DFT results

## PbZnTe2, sheet, +1% biaxial strain in its plane
PET-MAD-S 1.6 (machine-learned potential) results
remark: without LO-TO splitting
highest optical phonon frequency at Γ: 204 cm-1

## MgCd2ZnO4 (Pm), +3% uniaxial strain along [001]
PBEsol results
E_strain: 2.927 meV atom⁻¹
σ (uniaxial, tension positive): 2.059 GPa

## rhombohedral GaLaO3 (R-3c), -1.2% biaxial strain in the (0001) plane
r2SCAN results
E_strain: 4.261 meV atom⁻¹
average in-plane stress (σ_xx + σ_yy)/2 (tensile > 0): -4.908 GPa

## beta-NiZn (No. 221)
PBE results
density of states within about 0.2 eV of the Fermi energy: 0.604 states/eV per atom
average Fermi velocity: 4.715 10⁵ m/s
elastic constant C11: 138.7 GPa
elastic constant C12: 150.8 GPa
elastic constant C44: 105.7 GPa

## Nb4AlN5 (No. 12)
r2SCAN results
remark: doubtful: it includes the strain energy of another functional's geometry
formation energy from the elements: -1.2 eV/atom

## Pb2ZrSnO6 (P4mm)
SevenNet-0 (machine-learned potential) results
remark: without LO-TO splitting
highest optical phonon frequency at Γ: 727 cm-1

## Y2Sc5InN8 (No. 65), +1.5% shear, axes [010] and [001]
HSE06 results
calculated minimum direct band gap: 1.474 eV

## Mg2HfTiO6 (No. 225)
AM05 results
effective mass of electrons: 0.28 m_0

## 3C-SiC, -2% equibiaxial strain in (001)
PET-MAD-S 1.6+D3(BJ) (machine-learned potential) results
E_strain: 10.55 meV atom⁻¹
average in-plane stress (σ_xx + σ_yy)/2 (tensile > 0): -8.510 GPa

## In5GaTe4Se2, 2D slab, in-plane ε_xx = ε_yy = +1%
PBE results
calculated minimum direct band gap: 1.549 eV

## Cu2ZnSnSe4 (No. 121)
PET-MAD-S 1.6 (machine-learned potential) results
average volume per atom: 23 Å3/atom
observed: volume = 22.93 Å³/atom (diffraction)

## HfZr2NbO8 (No. 166)
AM05 results
remark: doubtful
density of states within about 0.4 eV of the Fermi energy: 0.316 states/eV per atom